A-type La2O3 ([1-100] axis strained uniaxially by +2%) was studied in r2SCAN+D3(BJ)-ATM (remark: doubtful), where its direction-averaged hole mass m_h (harmonic mean) equals 1.465 m₀.
gamma TiAl was studied in PET-OMAD-S (machine-learned potential), where its wavenumber of the lowest-lying optical phonon at the Brillouin zone centre (negative if imaginary) equals 267.6 cm-1.
ScInN2 [R-3m] was studied in DFT-LDA, where its calculated min. direct gap equals 2.300 eV.
Within DFT (PBEsol), TiNbS4 [Cmmm] is found to have a wavenumber of the lowest-lying optical phonon at the Brillouin zone centre (negative if imaginary) of 52.88 cm-1.
Within HSE06@PBE, Sr2BiNbO6 [No. 87] (at 2.5 GPa) is found to have a calculated band gap of 3.40 eV.
Within DFT (PBEsol), Ca3PH3 [No. 221] is found to have an average electron effective mass of 0.66 m₀.
SnPb2SeTe2 [No. 44] was studied in DFT (PBE) (remark: doubtful), where its average electron effective mass equals 0.31 m₀.
Pt2NiCuAl5 [No. 156] ([0001] axis strained uniaxially by +1.5%) was studied in PET-MAD-S 1.6 (machine-learned potential), where its cell volume per atom equals 16.4 Å³ per atom.
Sc2InAl2N5 [No. 71] ([100] axis strained uniaxially by +1.5%) was studied in r2SCAN meta-GGA, where its a-axis length equals 3.140 Å, its b equals 4.412 Å, its lattice parameter c equals 15.40 Å, its density ρ equals 5.116 g/cm3, its mean nearest-neighbor separation equals 2.135 Å and its shortest Sc–X distance (X in the first shell) equals 2.144 Å.
Within r2SCAN+D3(BJ)-ATM, hexagonal GaN (-0.75% equibiaxial strain in (0001)) is found to have a wavenumber of the lowest-lying optical phonon at the Brillouin zone centre (negative if imaginary) of 141.3 cm-1, an ε_∞ (isotropic average) of 5.357 and a long-wavelength refractive index n_∞ averaged over polarisation directions of 2.314. When unstrained GaN (P63mc) is measured, the refractive index is 2.29 (300 K, infrared). When unstrained GaN (hexagonal, P63mc) is measured, the electronic permittivity is 5.35 (298 K).
Ta2O5 [No. 65] (+1% equibiaxial strain in (100)) was studied in GW (G₀W₀@PBE), where its calculated min. direct gap equals 3.974 eV. Experiment gives unstrained Ta2O5 (Amm2) a band gap of 4.0 eV (powder, diffuse reflectance).
A two-dimensional (2D) nanosheet of SnGeS2 was studied in MACE-MPA-0 (machine-learned potential) (remark: doubtful: it includes the strain energy of another functional's geometry), where its heat of formation equals -0.33 eV per atom.
Within DFT (PBEsol), Y2MnCoO6 [No. 187] (+1% equibiaxial strain in (11-20)) (remark: not the ground state) is found to have an a-axis length of 3.524 Å, a lattice parameter c of 11.39 Å, a density ρ of 5.312 g/cm3, a mean nearest-neighbor separation of 1.962 Å, a shortest O–X distance (X in the first shell) of 1.847 Å and a longest O bond length in the first coordination shell of 2.028 Å.
Within PET-OMAD-S (machine-learned potential), Cd4S3Se [Cm] is found to have a cell volume per atom of 25.6 Å³ per atom.
Within DFT (PBEsol), Ge3Hf3N8 [P-6] is found to have a cell volume per atom of 14.6 Å³ per atom.
Within DFT (PBEsol), Si7C4Ge3 [No. 44] is found to have an electronic density of states near the Fermi level (within about 0.4 eV) of 0.155 states/eV per atom.
Within DFT (PBE), Ti4B3C [Pm] (+1.6% biaxial strain in the (001) plane) is found to have an electronic density of states near the Fermi level (within about 0.2 eV) of 0.489 states/eV per atom, an energy difference ΔE with respect to the unstrained lattice of 7.770 meV per atom and an average in-plane stress (σ_xx + σ_yy)/2 (tensile > 0) of 7.464 GPa.
FePtNi [P3m1] (+1% biaxial strain in the (0001) plane) was studied in SevenNet-l3i5 (machine-learned potential), where its cell volume per atom equals 12.8 Å³ per atom.
Within MACE-MPA-0 (machine-learned potential), ScBi2GaO6 [R3] (-1% uniaxial strain along [0001]) is found to have a cell volume per atom of 13.4 Å³ per atom.
Within DFT (PBE), WMoAl10 [No. 149] is found to have an electronic density of states near the Fermi level (within about 0.4 eV) of 0.193 states/eV per atom.
Within DFT (PBE), BiS2 [No. 12] (+1.6% axial strain along [100] at fixed cross-section) (remark: doubtful) is found to have an average electron effective mass of 0.37 m₀.
HfZr3Se8 [C2/m] (-1.2% uniaxial strain along [100]) was studied in DFT (PBEsol), where its energy difference ΔE with respect to the unstrained lattice equals 0.763 meV per atom and its uniaxial stress (tension positive) equals -0.775 GPa.
Li2Ag3FeF8 [No. 166] was studied in PBE+U, where its cell volume per atom equals 13.8 Å³ per atom.
Within SevenNet-l3i5 (machine-learned potential), BaYO3 [No. 74] is found to have a wavenumber of the lowest-lying optical phonon at the Brillouin zone centre (negative if imaginary) of 51.78 cm-1.